First-principles data

When unstrained TiO2 (P42/mnm) is measured, the volume is 10.40 Å³/atom (diffraction). With PBE, we obtain for titanium dioxide-II (+0.75% isotropic strain within the (100) plane) a cell volume per atom of 10.6 Å³ per atom.
With r2SCAN+rVV10, we obtain for PdAuSn$_6$Bi$_2$ (No. 5) a cell volume per atom of 25.5 Å³ per atom.
With PBEsol, we obtain for ScRuZn2 (Fm-3m) a cell volume per atom of 14.9 Å³ per atom.
Calculations on ordered In$_{0.75}$Ga$_{0.25}$ (No. 65) (at 1 GPa) with PBEsol yield a cell volume per atom of 23.2 Å³ per atom.
Calculations on Pb$_2$ZnTe$_3$ (No. 139) (at 1 GPa) with PET-MAD-S 1.6 (machine-learned potential) yield a cell volume per atom of 31.0 Å³ per atom.
With PBE+D3(BJ), we obtain for ordered MoS$_{0.5}$SeTe$_{0.5}$ (No. 8) (-1.2% strain applied along the [001] axis) a cell volume per atom of 20.0 Å³ per atom.
Experimentally, ScGa3 (Pm-3m) has a volume of 17.17 Å³/atom (diffraction). Calculations on AuCu3-type ScGa$_3$ with LDA yield a cell volume per atom of 16.1 Å³ per atom.
With PBEsol, we obtain for Mn3SSe2 (C2/m) (+4.5% biaxial strain in the (010) plane) a cell volume per atom of 18.7 Å³ per atom.